Simulation summary

C4H6I2N2Zn (Cmcm), at 8 GPa / r2SCAN+D3(BJ) (remark: doubtful) / directionally averaged hole effective mass (harmonic mean) 0.609 m_e
molybdenum diselenide (P-6m2, no. 187), at 1 GPa / r2SCAN+rVV10 / conduction-band effective mass 0.59 m_e [lab value: MoSe2 (1H monolayer, P63/mmc): electron mass 0.8 m_e (monolayer, temperature dependence of Shubnikov-de Haas oscillation amplitude)]
TaRhCu4 (F-43m) / SevenNet-l3i5 (machine-learned potential) / Voigt–Reuss–Hill shear modulus 46.53 GPa / VRH-averaged elastic modulus E 130.1 GPa / C11 293.2 GPa / C12 173.0 GPa / C44 39.17 GPa / Poisson's ratio from the Hill-averaged bulk and shear moduli 0.398
Bi2Sb2STe5 (R3m, no. 160) / rSCAN / directionally averaged hole effective mass (harmonic mean) 0.778 m_e
Sr3Sc2TiO9 (P-3m1) / DFT-r2SCAN / ρ 4.555 g/cc / avg. NN distance r_NN 2.157 Å / a-axis length 5.715 Å / unit-cell edge length c 7.018 Å / average Ti-site bond length (6 nearest neighbors) 1.943 Å
Ba2NiPtRu2Ge4 (P-4m2, no. 115), +0.75% biaxial strain in the (001) plane / DFT-r2SCAN (remark: doubtful) / ΔE vs. the undeformed cell 1.072 meV per atom
Mg-Zn compound Mg7Zn (P-6m2, no. 187), +1% uniaxial strain along [1-100], other dimensions held / BEEF-vdW / ΔE vs. the undeformed cell 0.415 meV per atom / axial stress under uniaxial loading (tensile positive) 0.717 GPa
HfNb3Si2Ge2 (Pm, no. 6) / DFT-r2SCAN / average DOS within approximately ±0.2 eV of the Fermi level 0.516 states/eV per atom